{"compound": "YGa3", "space_group": "P63/mmc", "method": "DFT (r2SCAN)", "volume [Å³/atom]": 19.2}
{"compound": "Mn₂Th₃N₆", "space_group": "I4/mmm", "method": "DFT (r2SCAN)", "volume [Å³/atom]": 13.2}
{"compound": "MoO3", "space_group": "Cm", "method": "r2SCAN+rVV10", "volume [Å³/atom]": 13.9, "experimental value": "MoO3 (Pnma): volume = 12.69 Å³/atom (diffraction)"}
{"compound": "SbAsO4", "space_group": "P21/m", "method": "DFT (r2SCAN)", "volume [Å³/atom]": 15.3, "experimental value": "volume = 14.65 Å³/atom (diffraction)"}
{"compound": "Li₂MnH₄", "space_group": "I4/mmm", "method": "DFT (r2SCAN)", "volume [Å³/atom]": 9.1}
{"compound": "TlGaO₂", "space_group": "P4₁2₁2", "method": "DFT (r2SCAN)", "volume [Å³/atom]": 16.4}
{"compound": "CsMg₄Bi₃", "space_group": "P4/mmm", "method": "DFT-PBE", "volume [Å³/atom]": 34.7}
{"compound": "tetragonal BaNi₂As₂", "method": "DFT-PBE", "volume [Å³/atom]": 20.4}
{"compound": "Ni₆AlSe₂", "space_group": "I4̄m2", "method": "DFT-PBE", "volume [Å³/atom]": 14.0}
{"compound": "SrCaSn", "space_group": "Pnma", "method": "DFT (r2SCAN)", "volume [Å³/atom]": 35.0, "experimental value": "volume = 35.12 Å³/atom (diffraction)"}
{"compound": "CsRbCuSb", "space_group": "Ama2", "method": "r2SCAN+rVV10", "volume [Å³/atom]": 37.3}
{"compound": "dichromium pentoxide", "space_group": "C2/c", "method": "r2SCAN+U", "volume [Å³/atom]": 12.5}
{"compound": "Sr2InNbO6", "space_group": "P21/c", "method": "r2SCANh", "volume [Å³/atom]": 13.3, "experimental value": "volume = 13.35 Å³/atom (diffraction)"}
{"compound": "potassium tetrafluoroborate", "space_group": "I4̄", "method": "DFT-PBE", "volume [Å³/atom]": 15.5, "experimental value": "KBF4 (Pnma): volume = 11.61 Å³/atom (diffraction)"}
{"compound": "Na₂BrCl₃", "space_group": "R3̄m", "method": "DFT (r2SCAN)", "volume [Å³/atom]": 26.5}
{"compound": "rubidium lead trichloride", "space_group": "P4/mbm", "method": "r2SCAN+rVV10", "volume [Å³/atom]": 33.3}
{"compound": "La₂CuSnO₆", "space_group": "P2₁/c", "method": "DFT (r2SCAN)", "volume [Å³/atom]": 13.1}
{"compound": "Ga₄AlN₅", "space_group": "P6₃mc", "method": "DFT (r2SCAN)", "volume [Å³/atom]": 11.2}
{"compound": "Sr₂Mn₂NiAs₂O₂", "space_group": "I4/mmm", "method": "DFT (r2SCAN)", "volume [Å³/atom]": 17.2}
{"compound": "quadruple perovskite BiMn₃Cr₄O₁₂", "method": "r2SCAN+U", "volume [Å³/atom]": 10.2}
{"compound": "Na₂CaC₄", "space_group": "P4̄m2", "method": "DFT (r2SCAN)", "volume [Å³/atom]": 24.4}
{"compound": "Cs3SrCa2Bi3", "space_group": "Pmmn", "method": "r2SCAN+rVV10", "volume [Å³/atom]": 46.0}
{"compound": "Mg₂RuH₆", "space_group": "Fm3̄m", "method": "DFT (r2SCAN)", "volume [Å³/atom]": 8.0}
{"compound": "CsPTeO₆", "space_group": "P312", "method": "r2SCAN+rVV10", "volume [Å³/atom]": 15.4}